[DFT (r2SCAN)] TiNbAlC (P63mc, #186), (11-20) surface plane, film thickness 4.6 Å: DOS near EF (about ±0.2 eV) = 0.601 states/eV per atom
[PBE0] HfTiO4 (Cm), N substituting for O (next to 1 Hf and 2 Ti), 12.5% N: theoretical HOMO-LUMO energy gap ΔEHL = 2.995 eV, net spin magnetic moment per cell = 1 Bohr magnetons, highest spin moment of any atom = 0.567 Bohr magnetons
[PET-OMat-S (machine-learned potential)] ScInN2 (C2/m): ΔEf = -0.81 eV atom⁻¹
[DFT (PBEsol)] HfVN2 (P-6m2, #187), (11-20) surface plane, film thickness 7.4 Å (remark: doubtful: it includes the strain energy of another functional's geometry): E_surf = 2.47 J/m^2
[revPBE] TiPtSi (F-43m, #216), (110) surface plane, film thickness 8.3 Å: electron affinity = 3.91 eV
[RPBE+D3] ordered In0.25Ga0.75P (R3m, #160), point defect V_In⁰, periodic cell with 32 atoms (remark: doubtful): net spin magnetic moment per cell = 0.185 Bohr magnetons, highest spin moment of any atom = 0.048 Bohr magnetons
[DFT (PBEsol)] YScAlN3 (P3m1), (11-20) surface, 9.5 Å film: E_surf = 2.08 J/m^2
[DFT (PBE)] SnSi2C3 (P3m1, #156), point defect V_Sn⁰, periodic cell with 24 atoms (remark: doubtful: the moment doesn't fit the electron count, so bands are partly filled on this k-mesh): net spin magnetic moment per cell = 1.124 Bohr magnetons, highest spin moment of any atom = 0.351 Bohr magnetons
[DFT (r2SCAN)] lautite (CuAsS) (Pnma, #62), (100) surface plane, film thickness 5.6 Å: electron affinity = 4.13 eV
[EAM (force field)] Ni (Fm-3m, #225): V/N = 10.9 Å3/atom [experimental value: volume = 10.94 Å³/atom (diffraction)]
[SevenNet-0 (machine-learned potential)] ordered Cs0.5Li0.5Cl (P4/nmm, #129): V/N = 29.4 Å3/atom
[DFT (PBEsol)] TiNiSi2 (Pmn21, #31), (100) surface plane, film thickness 5.7 Å: mean NN distance = 2.391 Å, z_max − z_min of the slab's atomic positions = 4.066 Å, smallest interatomic separation = 2.285 Å